Calculated properties

* Al3 As8 B5 [Pm, No. 6]: rev-vdW-DF2 density of states within about 0.4 eV of the Fermi level 0.203 states/eV per atom
* hcp palladium [P6₃/mmc, No. 194]: PET-OMat-S (machine-learned potential) volume 15 Å³ per atom; vs lab value: Pd (Fm-3m): volume 14.75 Å³/atom (diffraction)
* CuAu-I ordered In₀.₅Ga₀.₅As: PET-OMat-S (machine-learned potential) volume 27 Å³ per atom
* H [Cmce]: PET-MAD-S 1.6+D3(BJ) (machine-learned potential) volume 12 Å³ per atom
* Pd1 Rh1 [R-3m, No. 166]: PET-MAD-S 1.6 (machine-learned potential) volume 14 Å³ per atom
* molybdenum monocarbide [P6₃/mmc, No. 194], at 10 GPa: DFT (PBE) lattice constant a 2.883 Å, lattice constant c 5.676 Å, density 8.775 g/cm³, mean distance to the nearest neighbour 2.187 Å; vs lab value: MoC (phase not stated) at ambient pressure: density 9.15 g/cm³ (calculated from X-ray cell)
* ordered Ge₀.₅Si₂.₅N₄ [Pm, No. 6], +0.8% uniaxial strain along [100]: DFT (PBE) energy relative to the unstrained cell 0.569 meV/atom, uniaxial stress, positive in tension 2.222 GPa
* RuAl2 [I4/mmm], at 15 GPa: DFT (PBEsol) lowest optical phonon at the zone centre (negative if imaginary) 294.5 cm⁻¹
* C2 N2 Nb1 Ta7 [Pm, No. 6], -1.2% biaxial strain in the (010) plane: MACE-MPA-0 (machine-learned potential) volume 13 Å³ per atom
* galaxite (manganese aluminum oxide), -0.8% biaxial strain in the (001) plane: r2SCAN meta-GGA largest spin moment on one atom 4.436 μB, energy relative to the unstrained cell 1.107 meV/atom, mean in-plane stress, positive in tension -2.086 GPa; vs lab value: unstrained MnAl2O4 (spinel, Fd-3m): ordered moment 3.7 μB (for Mn, neutron diffraction)
* Cd3 Hg1 S3 Se1 [P3m1, No. 156]: Stillinger-Weber (force field) lowest optical phonon at the zone centre (negative if imaginary) 48.22 cm⁻¹
* GaAl3As4 [P-3m1], -2.4% biaxial strain in the (11-20) plane: DFT (PBEsol) strain normal to the (11-20) plane 2.660 %
* Mo2 Re1 Se8 W1 [P-6m2, No. 187]: PBE+D3(BJ) magnetic moment 0.0 μB per atom
* GeF2 [Pnma], -1.5% uniaxial strain along [010]: rev-vdW-DF2 longest distance from F to its first shell of neighbours 1.989 Å, mean transverse strain 0.423 %
* Pb2HfTiO6 [Imm2]: WC calculated smallest direct gap 2.718 eV
* Sb1 Te4 V1, atomically thin sheet, -1.5% uniaxial strain in its plane, at right angles to a shortest lattice vector: DFT (PBEsol) work function 5.0 eV
* C1 N1 Ta2 [Pmmm, No. 47]: WC density of states within about 0.4 eV of the Fermi level 0.365 states/eV per atom
* Ti4Co5Ni [P4/mmm]: DFT (PBEsol) spin polarisation near the Fermi level -10.84 %
* As1 Ga1 In1 P1 [P3m1, No. 156], -1.6% biaxial strain in the (0001) plane: PW91 calculated band gap 0.0 eV
* ordered Si₀.₅Sn₀.₅ [F-43m, No. 216]: r2SCAN meta-GGA energy relative to the C222 structure -280.1 meV/atom
* Si3C5, sheet: rSCAN (remark: doubtful) ionization energy 5.0 eV
* Be4EuCo4 [P42/nmc]: PBE+U lattice constant a 5.278 Å, lattice constant c 7.554 Å
* B2 Fe1 Mo1 [Pmc2₁, No. 26]: MACE-MPA-0 (machine-learned potential) formation energy -0.4 eV per atom
* copper monoselenide [P6₃/mmc, No. 194], started as NiAs type: PBE+D3(BJ) formation energy -0.1 eV per atom; vs lab value: CuSe (α, P63/mmc): formation enthalpy -39.5 kJ/mol, or -0.2047 eV/atom (298 K)
* MgZnO2 [P4/mmm]: r2SCAN meta-GGA energy relative to the R-3m order -2.256 meV/atom
* As1 H1 Li4 [I4₁/a, No. 88]: revPBE calculated smallest direct gap 1.424 eV
* ordered Sn₀.₇₅Ge₀.₂₅O₂ [Immm, No. 71], +1.5% shear strain between [010] and [100]: PET-OMat-S (machine-learned potential) energy relative to the unstrained cell 0.881 meV/atom, shear stress 1.567 GPa
* MnCoPtNi [Pmmm], -2.25% biaxial strain in the (100) plane: MACE-MPA-0 (machine-learned potential) volume 13 Å³ per atom
* Li1 Mo2 O4 [Fd-3m, No. 227]: DFT (PBE) calculated band gap 0.0 eV
* ordered ZnS₀.₅Se₀.₅ [P3m1, No. 156], +2.25% biaxial strain in the (0001) plane: DFT-LDA hole mass (harmonic mean over directions) 0.312 m_e, energy relative to the unstrained cell 8.977 meV/atom, mean in-plane stress, positive in tension 3.241 GPa
* Ca1 Na5 P3 Sr1 [I-4m2, No. 119]: PET-OMat-S+D3(BJ) (machine-learned potential) bulk modulus 29 GPa
* LiAuTe [Cmcm]: PET-OMat-S (machine-learned potential) (remark: doubtful; without LO-TO splitting) highest zone-center phonon 199 cm⁻¹